{"compound": "GaAl", "system": "(10-10)-oriented film, about 8 Å thick ({211} on the underlying cubic axes), with Zn for the outermost Al", "method": "DFT (PBEsol)", "average nearest-neighbor distance ⟨dNN⟩ [Å]": 2.733, "z_max − z_min of the atomic positions [Å]": 7.193, "dNN between a substituted site and the rest of the film [Å]": 2.676}
{"compound": "(110) Co₂FeSi surface", "space_group": "#225", "system": "5.9 Å film", "method": "DFT (PBEsol)", "average nearest-neighbor distance ⟨dNN⟩ [Å]": 2.365, "film thickness (nucleus to nucleus) [Å]": 4.046, "shortest interatomic distance [Å]": 2.317}
{"compound": "W₂ReMoO₈", "system": "nanosheet", "method": "rev-vdW-DF2", "remark": "doubtful", "average DOS within approximately ±0.4 eV of the Fermi level [states/eV per atom]": 0.273}
{"compound": "Al4PAs2Sb", "space_group": "P-42m", "system": "N substituting for P, 1 in 8", "method": "DFT (r2SCAN)", "lattice parameter along the a axis [Å]": 5.717, "lattice constant c [Å]": 5.709, "⟨dNN⟩ (dopant site, 4-fold coordination) [Å]": 2.024, "ΔV/V (per-atom volumes) [%]": -1.965}
{"compound": "NiCdSb4", "space_group": "P21/c", "system": "(001) surface, 13.3 Å film", "method": "PET-OMat-S (machine-learned potential)", "surface energy per unit area [J/m^2]": 0.29}
{"compound": "Ga₄AsBi₃", "space_group": "#38", "system": "S(As) defect, 1 in 4", "method": "DFT (PBE)", "lattice parameter along the a axis [Å]": 4.463, "lattice parameter b [Å]": 8.901, "lattice constant c [Å]": 12.55, "⟨dNN⟩ (dopant site, 4-fold coordination) [Å]": 2.625, "ΔV/V (per-atom volumes) [%]": 0.554}
{"compound": "SnPtSe₄", "space_group": "#164", "method": "optB86b-vdW", "average DOS within approximately ±0.4 eV of the Fermi level [states/eV per atom]": 0.237}
{"compound": "gamma-GaSe", "space_group": "#160", "method": "HSE06+D4", "calculated lowest direct bandgap [eV]": 1.542, "observed": "band gap = 2.1 eV (Photoluminescence)"}